We ran r2SCAN on Al19ScN18 (P3m1) and found that its optical transmission window width above the lowest-energy plasmon is 0.00 eV, its width of the photon-energy interval showing hyperbolic behaviour is 0.52 eV, its C*_ab is 8, its L* is 46, its CIELAB red–green component is -1 and its b* color value (+ yellow, − blue) is 8.
When SnNb2Ta (P42/mmc) is calculated with r2SCAN, the magnetic moment is 0.00 μB/atom.
When rock-salt dysprosium antimonide is calculated with r2SCAN+rVV10, the mean atomic volume is 29.3 Å³/atom. Measurements on it find a volume of 29.12 Å³/atom (diffraction).
We ran r2SCAN on β-strontium orthosilicate and found that its mean linear thermal expansion coefficient at 300 K within the full quasi-harmonic approximation (r2SCAN) is 11.9 ×10⁻⁶ K⁻¹, its fraction of the positive contribution to thermal expansion canceled by modes with negative Grüneisen parameters at 300 K (r2SCAN) is 0.00 %, its lowest linear thermal expansion coefficient in any direction at 300 K (r2SCAN) is -4.4 ×10⁻⁶ K⁻¹, its maximum directional CTE α_max (r2SCAN, 300 K) is 27.0 ×10⁻⁶ K⁻¹, its spread in linear thermal expansivity among the three axes at 300 K calculated with r2SCAN is 31.4 ×10⁻⁶ K⁻¹ and its thermal expansion coefficient along the axis of lowest expansion at 300 K calculated with r2SCAN is -4.4 ×10⁻⁶ K⁻¹.
We ran rev-vdW-DF2 on MgBaGe (P4/nmm) and found that its mean atomic volume is 28.3 Å³/atom. As measured, MgBaGe (P4/nmm) has a volume of 28.42 Å³/atom (diffraction).
When MgMnTeO6 (P42nm) is calculated with HSE06, the mean atomic volume is 10.2 Å³/atom.
When Ga2GeSe (Pna21) is calculated with HSE06, the calculated band gap is 1.06 eV.
We ran r2SCAN+rVV10 on PbSr3SeS3 (Pm-3m) and found that its heat of formation is -2.00 eV/atom.
We ran r2SCAN, at 300 K with vibrations on Al10Si2O19 (Pm) and found that its vibrationally corrected r²SCAN volume at 300 K is 11.27 Å³/atom.
When Ca2LaY5Te8 (P4/mmm) is calculated with r2SCAN+rVV10, the plasma frequency anisotropy ω_p,mid/ω_p,max along the principal axes is 1, the solar-weighted absorptance of a planar surface is 52 %, the daylight transmittance at a film thickness of 200 nm is 10 %, the quasi-static Q_LSPR (−ε_1/ε_2) at 555 nm is 0.00, the reflectance at 555 nm is 7 % and the ΔR between polarizations at 555 nm is 0 points.
We ran the Bethe-Salpeter equation for an X-ray absorption spectrum (on r2SCAN's bands) on NO4SF (P1) and found that its BSE-calculated cross-section σ at the first peak of the nitrogen K-edge NEXAFS spectrum is 16.31 Mb.
We ran r2SCAN+D4 on Pt2Te3 (R-3m) and found that its shear modulus is 35 GPa and its modulus of elasticity in tension is 89 GPa.
When ZnCd3S4 (P63mc) is calculated with r2SCAN+rVV10, the magnetic moment is 0.00 μB/atom.
We ran r2SCAN+rVV10 on HgBa2Ge (Fm-3m) and found that its magnetic moment is 0.00 μB/atom.
We ran r2SCAN, at 300 K with vibrations on Co4YLu (F-43m) and found that its vibrationally corrected r²SCAN volume at 300 K is 15.24 Å³/atom.
When AlLiNa4KAs3 (P-1) (temperature: 300) is calculated with HSE06, the κ_L along c at 300 K (HSE06, phonon BTE) is 0.69 W/(m·K).
We ran HSE06 on chalcopyrite zinc silicon arsenide and found that its calculated minimum vertical gap between the valence and conduction bands is 1.77 eV and its calculated band gap in the presence of spin-orbit coupling is 1.70 eV. Measurements on it find a smallest direct gap of 2.12 eV (300 K, reflectance spectra) and a band gap of 1.7 eV (chalcopyrite, 300 K, direct).
When the (110) surface plane of RhRuTiSc (F-43m) is calculated with r2SCAN, the WF is 4.12 eV.
When osmium diselenide (Pa-3) (temperature: 300) is calculated with Boltzmann equation in PET-MAD, on a structure that the potential relaxed and DFT didn't, the relative coherence contribution to the lattice thermal conductivity at 300 K (BTE, machine-learned potential) is 1.00 %, the relative contribution of four-phonon processes to the scattering of heat-carrying modes at 300 K, from the Boltzmann transport equation with a machine-learned potential is 2.0 %, the MLIP-BTE mean free path Λ_50 at 50% thermal conductivity accumulation at 300 K is 79.7 nm, the aa component of the lattice thermal conductivity tensor at 300 K (phonon Boltzmann equation, ML interatomic potential) is 20.72 W/(m·K), the lattice thermal conductivity along the b axis at 300 K from the Boltzmann transport equation with a machine-learning potential is 20.72 W/(m·K) and the c-axis phonon thermal conductivity κ_ph at T = 300 K (Boltzmann transport equation, MLFF) is 20.72 W/(m·K).
When the (110) surface plane of potassium orthovanadate (P213) is calculated with r2SCAN+rVV10, the ionisation energy is 5.39 eV.
When VTc (Pm-3m) (wavelength: 633, thickness: 10) is calculated with PBEsol, from the optical spectrum, the free-carrier plasma energy is 5.73 eV.
When the (210) surface plane of thallium bismuth telluride (Fd-3m) is calculated with r2SCAN+rVV10, the surface energy σ is 0.40 J m⁻².
We ran PBEsol, from the optical spectrum on Rb20Ge5O4 (I222) (wavelength: 633, thickness: 10) and found that its free-carrier plasma energy is 1.44 eV.
We ran HSE06 on SnIn2HgP4 (I-42m) and found that its magnetic moment is 0.00 μB/atom.